Calculations on Nb$_{2}$Rh$_{2}$InSb (#122) with r²SCAN yield an average volume per atom of 19.5 Å³ per atom. With GGA-PBEsol, we obtain for AuGaTe$_{3}$ (#2) an average volume per atom of 28.8 Å³ per atom. With MACE-MPA-0 (machine-learned potential), we obtain for Hg$_{3}$ZnSe$_{2}$Te$_{2}$ (#160) an average volume per atom of 32.2 Å³ per atom. With N12, we obtain for Sn2SiGe4C (Pm) an average volume per atom of 21.8 Å³ per atom. With MACE-MPA-0 (machine-learned potential), we obtain for MgSeO$_{4}$ (#82) an average volume per atom of 19.6 Å³ per atom. Calculations on As2SSe2 (C2/m) with r²SCAN+D4 yield an average volume per atom of 22.2 Å³ per atom. Calculations on Zr$_{3}$Al$_{2}$ (#136) with PET-OMat-S (machine-learned potential) yield an average volume per atom of 20.5 Å³ per atom. With MACE-MPA-0 (machine-learned potential), we obtain for V$_{5}$Pd (#65) an average volume per atom of 13.6 Å³ per atom. Calculations on UO$_{3}$ (#19) with MACE-MPA-0 (machine-learned potential) yield an average volume per atom of 13.9 Å³ per atom. In experiments on UO3 (Pm-3m), the volume is 18.06 Å³/atom (diffraction). Calculations on CdHgGeTe$_{4}$ (#5) with HSE yield an average volume per atom of 35.5 Å³ per atom. Calculations on Cs$_{3}$RbCd$_{4}$O$_{2}$Se$_{4}$ (#1) with GGA-PBEsol yield an average volume per atom of 28.3 Å³ per atom. With M06-SX, we obtain for YSeS (#1) an average volume per atom of 24.9 Å³ per atom. Calculations on NiPo (P63/mmc) with PET-MAD-S 1.6 (machine-learned potential) yield an average volume per atom of 20.2 Å³ per atom. Calculations on Cs2ZnCdAs2 (P-4m2) with GGA-PBEsol yield an average volume per atom of 29.2 Å³ per atom. With HSE12s, we obtain for W$_{2}$IrRh$_{5}$ (#38) an average volume per atom of 13.8 Å³ per atom. With BEEF-vdW, we obtain for PtCo$_{2}$Ru$_{2}$Al$_{5}$ (#12) an average volume per atom of 14.6 Å³ per atom. Calculations on V$_{2}$Se$_{3}$ (#11) with GGA-PBEsol yield an average volume per atom of 17.1 Å³ per atom. Calculations on Sc8Fe2In3Ga3 (I4/mmm) with GGA-PBEsol yield an average volume per atom of 18.5 Å³ per atom. With r²SCAN, we obtain for Cd4Se3S (Amm2) an average volume per atom of 29.4 Å³ per atom. Calculations on Fe$_{5}$Rh (#12) with MACE-MPA-0 (machine-learned potential) yield an average volume per atom of 12.5 Å³ per atom. With PET-OMAD-S (machine-learned potential), we obtain for CaCu$_{3}$PdZn$_{2}$ (#42) an average volume per atom of 14.7 Å³ per atom. Calculations on ScSbS$_{3}$ (#11) with r²SCAN+D3(BJ) yield an average volume per atom of 23.1 Å³ per atom. With r²SCAN, we obtain for CsKMoOF$_{5}$ (#44) an average volume per atom of 19.3 Å³ per atom. With PET-OMat-S (machine-learned potential), we obtain for MnNi$_{3}$Ga$_{2}$ (#164) an average volume per atom of 12.2 Å³ per atom. Calculations on Ba2RhNi (R3m) with r²SCAN+rVV10 yield an average volume per atom of 33.0 Å³ per atom. With BEEF-vdW, we obtain for USi$_{2}$ (#141) an average volume per atom of 17.7 Å³ per atom. Measurements on USi2 (I41/amd) find a volume of 18.14 Å³/atom (diffraction). Calculations on La$_{2}$CuAl$_{6}$Si$_{4}$ (#166) with GGA-PBEsol yield an average volume per atom of 19.9 Å³ per atom. Calculations on Sr$_{6}$Co$_{2}$C$_{6}$P$_{5}$N (#6) with r²SCAN yield an average volume per atom of 21.8 Å³ per atom. With r²SCAN, we obtain for Cs$_{2}$TiBr$_{5}$I (#107) an average volume per atom of 36.9 Å³ per atom. Calculations on CaMgIn (P-62m) with PET-OMAD-S (machine-learned potential) yield an average volume per atom of 26.6 Å³ per atom. Calculations on VO$_{2}$ (#12) with HISS yield an average volume per atom of 10.2 Å³ per atom. When VO2 (P21/c) is measured, the volume is 9.79 Å³/atom (diffraction). Calculations on Pd$_{3}$Cu$_{2}$ (#139) with EAM (force field) yield an average volume per atom of 13.7 Å³ per atom.